Computed values

Calculations on Cu2V6TiTa3 (No. 160) with PET-OMAD-S (machine-learned potential) yield a GH of 64.63 GPa, a VRH-averaged elastic modulus E of 172.3 GPa, a maximum phonon frequency at Γ (simulation cell) of 357.3 cm-1, a formation energy referenced to the R-3m phases of Ti2V3Cu and Ta2V3Cu of 1.681 meV per atom, a νH of 0.333 and a longitudinal acoustic velocity (polycrystalline average) of 5.071 km s⁻¹.
With PET-OMat-S (machine-learned potential), we obtain for Sn2Ag3AuNi6 (No. 156) a GH of 37.62 GPa, a VRH-averaged elastic modulus E of 101.8 GPa, an elastic constant C11 of 167.1 GPa, an elastic constant C12 of 87.42 GPa, an elastic constant C13 of 84.51 GPa and an elastic constant C33 of 195.4 GPa.
Calculations on Sn2NiAuPd (No. 156) with MACE-MPA-0 (machine-learned potential) yield a GH of 28.10 GPa, a VRH-averaged elastic modulus E of 77.41 GPa, an elastic constant C11 of 145.5 GPa, an elastic constant C12 of 94.72 GPa, an elastic constant C13 of 69.80 GPa and an elastic constant C33 of 188.6 GPa.
With MACE-MPA-0 (machine-learned potential), we obtain for BiIn2NiPd (No. 156) a GH of 24.45 GPa, a VRH-averaged elastic modulus E of 66.16 GPa, an elastic constant C11 of 110.5 GPa, an elastic constant C12 of 63.92 GPa, an elastic constant C13 of 58.22 GPa and an elastic constant C33 of 96.08 GPa.
Calculations on W3MoMg4N8 (No. 44) with SevenNet-0 (machine-learned potential) yield a GH of 56.33 GPa, a VRH-averaged elastic modulus E of 157.1 GPa, a maximum phonon frequency at Γ (simulation cell) of 783.0 cm-1, a formation energy referenced to the P63/mmc phases of MgMoN2 and MgWN2 of -1.095 meV per atom, a νH of 0.395 and a longitudinal acoustic velocity (polycrystalline average) of 5.997 km s⁻¹.
Calculations on Sn6AuCo (No. 148) with PET-OMat-S (machine-learned potential) yield a GH of 15.77 GPa, a VRH-averaged elastic modulus E of 43.28 GPa, an elastic constant C11 of 86.13 GPa, an elastic constant C12 of 57.07 GPa, an elastic constant C13 of 47.22 GPa and an elastic constant C33 of 55.59 GPa.
Calculations on Ag4Mg4SrBa3 (No. 38) with PET-OMat-S (machine-learned potential) yield a GH of 7.58 GPa, a VRH-averaged elastic modulus E of 20.47 GPa, a maximum phonon frequency at Γ (simulation cell) of 235.8 cm-1, a formation energy referenced to the I4/mmm phases of BaMgAg and SrMgAg of 0.825 meV per atom, a νH of 0.351 and a longitudinal acoustic velocity (polycrystalline average) of 2.676 km s⁻¹.
With PET-OMat-S (machine-learned potential), we obtain for AgSbSe3 (C2/m) a GH of 10.79 GPa, a VRH-averaged elastic modulus E of 28.87 GPa, a νH of 0.337, a longitudinal acoustic velocity (polycrystalline average) of 2.827 km s⁻¹, a transverse elastic wave velocity in the polycrystal of 1.400 km s⁻¹ and a θD from elastic constants of 153.8 K.
With PET-OMAD-S (machine-learned potential), we obtain for W3Re2Ta2 (No. 8) a GH of 108.8 GPa, a VRH-averaged elastic modulus E of 289.2 GPa, a maximum phonon frequency at Γ (simulation cell) of 200.1 cm-1, a formation energy referenced to the C2/m phases of Ta2W5 and Ta2Re5 of -53.99 meV per atom, a νH of 0.329 and a longitudinal acoustic velocity (polycrystalline average) of 4.708 km s⁻¹.
Calculations on Cr3Nb4 (No. 191) with PET-OMat-S (machine-learned potential) yield a GH of 77.40 GPa, a VRH-averaged elastic modulus E of 206.5 GPa, an elastic constant C11 of 319.4 GPa, an elastic constant C12 of 161.6 GPa, an elastic constant C13 of 144.8 GPa and an elastic constant C33 of 324.4 GPa.
With N12, we obtain for SrPb5Te6 (P-31m) a GH of 18.51 GPa, a VRH-averaged elastic modulus E of 47.73 GPa, a maximum phonon frequency at Γ (simulation cell) of 119.8 cm-1, a formation energy referenced to the P63/mmc phases of SrTe and PbTe of 1.489 meV per atom, a νH of 0.289 and a longitudinal acoustic velocity (polycrystalline average) of 2.893 km s⁻¹.
Calculations on ZnCd2S2Te (No. 156) with PBEsol yield a GH of 19.58 GPa, a VRH-averaged elastic modulus E of 52.70 GPa, an elastic constant C11 of 85.90 GPa and an elastic constant C12 of 46.43 GPa.
Calculations on CsRbAg6Se4 (Cm) with PET-OMat-S (machine-learned potential) yield a GH of 10.39 GPa, a VRH-averaged elastic modulus E of 27.57 GPa, a maximum phonon frequency at Γ (simulation cell) of 160.5 cm-1, a formation energy referenced to the C2/m phases of CsAg3Se2 and RbAg3Se2 of 1.551 meV per atom, a νH of 0.326 and a longitudinal acoustic velocity (polycrystalline average) of 2.562 km s⁻¹.
Calculations on CoCa2TeO6 (No. 14) with PBEsol yield a GH of 54.11 GPa, a VRH-averaged elastic modulus E of 144.7 GPa, a largest atomic spin magnetic moment of 2.495 μ_B, a νH of 0.337, a longitudinal acoustic velocity (polycrystalline average) of 6.517 km s⁻¹ and a transverse elastic wave velocity in the polycrystal of 3.229 km s⁻¹. Experimentally, CoCa2TeO6 (P21/c) has an ordered moment of 2.37 μB (for Co, at 2.2 K, by neutron diffraction, on a powder).
With SevenNet-l3i5 (machine-learned potential), we obtain for NbTi4Zr2N7 (No. 71) a GH of 131.2 GPa, a VRH-averaged elastic modulus E of 340.4 GPa and a νH of 0.297.
Calculations on Al4NiCo2 (No. 160) with EAM (force field) yield a GH of 44.12 GPa, a VRH-averaged elastic modulus E of 118.4 GPa, an elastic constant C11 of 165.3 GPa, an elastic constant C12 of 80.60 GPa, an elastic constant C13 of 112.5 GPa and an elastic constant C33 of 212.7 GPa.